Computed values

Crystal	Symmetry	Case	Theory	Remark	Result	lab value
ordered Mg0.5Zn0.5O(100) slab	Ama2, #40	8.2 Å slab	GGA-PBE	-	conduction band minimum below the vacuum level 3.7 eV	-
HfS2	-	neutral Hf vacancy in a sheet, 36-atom cell, S-rich	PET-OMat-S+D3(BJ) (machine-learned potential)	-	formation energy 2.3 eV	-
PbF2	Immm, #71	substitutional O impurity at the F site, doped with 6.25% oxygen and biaxially strained by +1.6% in the (110) plane	HSE06@PBE	-	calculated largest energy gap near the Fermi level 3.396 eV; calculated gap between the highest occupied and lowest unoccupied levels 0.781 eV; net magnetic moment of the simulation cell (spin only) 1 μB; highest spin moment of any atom 0.291 μB	undoped PbF2 (cubic, Fm-3m): band gap = 5.0 eV
WGeSi(001) slab	C2/m, #12	18.3 Å slab	WC	-	calculated energy gap 0.0 eV	-
Mg2ZnO3(100) slab	C2/m, #12	19.2 Å slab	PBEsol+U	doubtful: it includes the strain energy of another functional's geometry	surface formation energy 1.0 J/m^2	-
TiN(001) slab	-	14.6 Å slab	MEAM (force field)	-	surface formation energy 1.3 J/m^2	-
ordered NiGe0.5Si0.5(010) slab	P21/m, #11	3.4 Å slab	GGA-PBEsol	-	electron work function 4.6 eV	-
Ge4STeSe2	Pm, #6	substitutional Al impurity at the Ge site (site 2 of 4), 1 out of 16	LDA	-	calculated largest energy gap near the Fermi level 0.424 eV; calculated gap between the highest occupied and lowest unoccupied levels 0.000 eV	-
Hf2TiSnS8	Cm, #8	sheet, 2-layer-thick film	PBE+D3(BJ)	doubtful	conduction band minimum below the vacuum level 5.8 eV	-
wurtzite InSb	-	-	PET-OMat-S (machine-learned potential)	-	cell volume per atom 37 Å^3/atom	InSb (F-43m): volume = 33.85 Å³/atom (diffraction)
AlInO3(11-20) slab	R3c, #161	7.7 Å slab	GGA-PBEsol	-	conduction band minimum below the vacuum level 4.8 eV	-
CuPt-type In0.5Ga0.5As(11-20) slab	-	4.2 Å slab	GGA-PBE	-	ionization energy 5.2 eV	-
WMo3S5Se3	Pm, #6	-	GW (G₀W₀@PBE)	-	calculated energy gap 1.3 eV	-
In2AlGaAs3Sb	Pm, #6	substitutional Hg impurity at the Al site, 1 out of 4	r²SCAN+rVV10	doubtful: it includes the strain energy of another functional's geometry	energy of substitution 1.4 eV	-
RuS2	Pnnm, #58	-	HSE	-	calculated largest energy gap near the Fermi level 1.747 eV; calculated gap between the highest occupied and lowest unoccupied levels 1.747 eV	RuS2 (Pa-3): band gap = 1.38 eV
Cd2SnSiO6	R3, #146	-	GGA-PBE	-	electron effective mass m* 0.19 m_e	-
HfTiN2Cl2	P21/m, #11	sheet, 1 monolayer	PBE+D3(BJ)	-	⟨dNN⟩ 2.188 Å; thickness between the outermost atoms 5.700 Å; lattice parameter along the a axis 3.373 Å; lattice parameter b 8.015 Å	-
LiMnVO4	Cmcm	N substituting for O (4-fold site), 4.17% N	r²SCAN	not the ground state	net magnetic moment of the simulation cell (spin only) 29 μB; highest spin moment of any atom 4.043 μB	-
Sn3CSi8	Cm, #8	-	PET-OMAD-S (machine-learned potential)	-	aggregate shear-wave velocity VS 3.296 km s⁻¹; Debye temperature from elastic constants 396.5 K	-
BAs	P63/mmc, #194	sheet, 2-layer-thick film	rev-vdW-DF2	-	harmonic mean of the directional hole effective masses 0.130 m_e	-
SrMg2FeH8	P-3m1, #164	neutral antisite Fe on the Mg sublattice, simulation box of 36 atoms	GGA-PBE	doubtful	highest spin moment of any atom 3.212 μB	-
tausonite (SrTiO3)	-	neutral missing O atom, 40 atoms per supercell, pure elements as reference	GGA-PBE	-	formation energy 5.2 eV	-
Ge5C3	P-43m, #215	neutral Cu interstitial, simulation box of 32 atoms	PW91	-	calculated gap between the highest occupied and lowest unoccupied levels 0.000 eV	-
ordered In0.5Ga0.5Sb(010) slab	Cm, #8	11.4 Å slab	GGA-PBEsol	-	⟨dNN⟩ 2.871 Å; film thickness (nucleus to nucleus) 9.430 Å; shortest interatomic distance 2.813 Å	-
VMoCo2Si2(100) slab	Pmn21, #31	7.1 Å slab	LDA	-	electron work function 5.0 eV	-
rock salt LiCl	Fm-3m, #225	-	GGA-PBE	-	calculated minimum direct band gap 6.284 eV	band gap = 9.5 eV (approximate, exciton absorption not clearly separated, optical absorption)
Pt2AgCu4Al3	Cm	(010) surface, 8.4 Å film	GGA-PBE	-	surface formation energy 1.2 J/m^2	-
Li3TaO4	Pmn21, #31	neutral native Ta interstitial, 32 atoms per supercell, pure elements as reference	GGA-PBEsol	-	formation energy 5.7 eV	-
Zr2S2SeTe	Pm, #6	sheet, 3-layer-thick film	PBE+D3(BJ)	-	cleaving energy 0.5 J/m^2	-
Bi4SSeTe4	C2/m, #12	sheet, 1 monolayer	PBE+D3(BJ)	-	calculated minimum direct band gap 1.242 eV	-
K2Pb2Si2O7(10-10) slab	P-3, #147	14.9 Å slab	GGA-PBE	-	surface formation energy 0.4 J/m^2	-
SrH2(110) slab	Fm-3m, #225	10.4 Å slab	LDA	-	conduction band minimum below the vacuum level 2.3 eV	-